| crystal | symmetry | theory | remark | compression modulus [GPa] | expt. |
|---|---|---|---|---|---|
| Si3Ge3N8 | R-3m | PET-MAD-S 1.6 (machine-learned potential) | - | 280 | - |
| As3La6PSe2 | C2 | SevenNet-0 (machine-learned potential) | - | 66 | - |
| Co5Cr | P4/mmm | MACE-MPA-0 (machine-learned potential) | - | 211 | - |
| ZrGeO4 | Cmmm | PBEsol | - | 218 | ZrGeO4 (I41/a): bulk modulus = 238 GPa (high-pressure angle-dispersive powder X-ray diffraction) |
| Ta2WTiC4 | Amm2 | PET-OMat-S (machine-learned potential) | - | 272 | - |
| Hg3SSe2 | Cc | MACE-MPA-0 (machine-learned potential) | - | 42 | - |
| Al2AsGaInPSb2 | P1 | MACE-MPA-0 (machine-learned potential) | - | 57 | - |
| CaH4Mg3P4 | P2 | MACE-MPA-0 (machine-learned potential) | doubtful: it relaxed to a cell whose proportions differ from the given one's by over 8% | 22 | - |
| B2Ta | I41/amd | MACE-MPA-0 (machine-learned potential) | - | 328 | B2Ta (AlB2-type hexagonal, P6/mmm): bulk modulus = 336.3 GPa (powder, equation of state from high-pressure X-ray diffraction) |
| CdTe4V2 | C2/m | MACE-MPA-0 (machine-learned potential) | - | 36 | - |
| Al3Mg2Rh | R-3m | SevenNet-l3i5 (machine-learned potential) | - | 92 | - |
| AlBa2Si3 | Imm2 | PET-OMat-S (machine-learned potential) | - | 46 | - |
| VAg3 | Pm-3m | PBEsol | - | 117 | - |
| AuGaScTi | P4mm | MACE-MPA-0 (machine-learned potential) | - | 101 | - |
| N3Sc2Y | Pmmn | r2SCAN | - | 194 | - |
| Ga5ZnZr2 | Cmmm | PET-MAD-S 1.6 (machine-learned potential) | - | 100 | - |
| P2YZr | R-3m | PET-MAD-S 1.6 (machine-learned potential) | - | 101 | - |
| Al2Ge2O8Sr | P-3 | rigid-ion Morse (force field) | - | 80 | - |
| FNa2O2Rh | P-3m1 | PBEsol | - | 100 | - |
| Ba2ClN2 | C2/c | PET-OMat-S (machine-learned potential) | - | 34 | - |
| Zr4AgGa | I422 | HISS | - | 114 | - |
| CoMoTiV | F-43m | SG4 | - | 214 | - |
| Cd3S3TeZn | R3m | PET-OMAD-S (machine-learned potential) | - | 57 | - |
| O3SiZn | P-1 | HISS | - | 84 | O3SiZn (ilmenite): bulk modulus = 216 GPa (K' assumed 4, static compression XRD) |